ordered Al0.5In1.5O3 in R-3, rhombohedral, ordered R3 structure with 12% unlike-atom pairs by DFT-LDA → relative energy vs. the R3 ordering with 50% heteroatomic pairs 23.56 meV/atom
bismuth(III) selenide in Pnma, orthorhombic, -4.5% biaxial strain parallel to (010) by GFN1-xTB (tight binding) → volume 24.2 Å^3/atom [experiment: unstrained Bi2Se3 (Pnma): volume = 28.11 Å³/atom (diffraction)]
phenacite-type germanium nitride by TPSS (remark: doubtful: it includes the strain energy of another functional's geometry) → energy relative to the I-43d phase -46.89 meV/atom
CuInCl4 in P2/m by PBE+D3(BJ) (remark: doubtful) → directional harmonic mean hole mass ⟨1/mh*⟩⁻¹ 4.107 m₀
cubic perovskite cesium lead bromide by DFT (PBEsol) → formation energy from the elements -1.40 eV atom⁻¹
Na2Mg2CTe in Pmm2, orthorhombic by PET-OMat-S (machine-learned potential) → formation energy from the elements 0.05 eV atom⁻¹
Ag2PbGeS4 in C2/m, monoclinic by DFT (PBE) → unit-cell parameter a 12.69 Å, cell length b 3.850 Å, lattice parameter c 6.772 Å, mass per unit volume 6.368 g/cm^3, average nearest-neighbor distance 2.679 Å, β (conventional cell) 100.4 degrees
ordered W0.5Mo0.5Te2 in P21/m, monoclinic, +0.75% shear deformation between [100] and [010] by optB88-vdW → mean density of states in a window of roughly ±0.4 eV centred on EF 0.328 states/eV per atom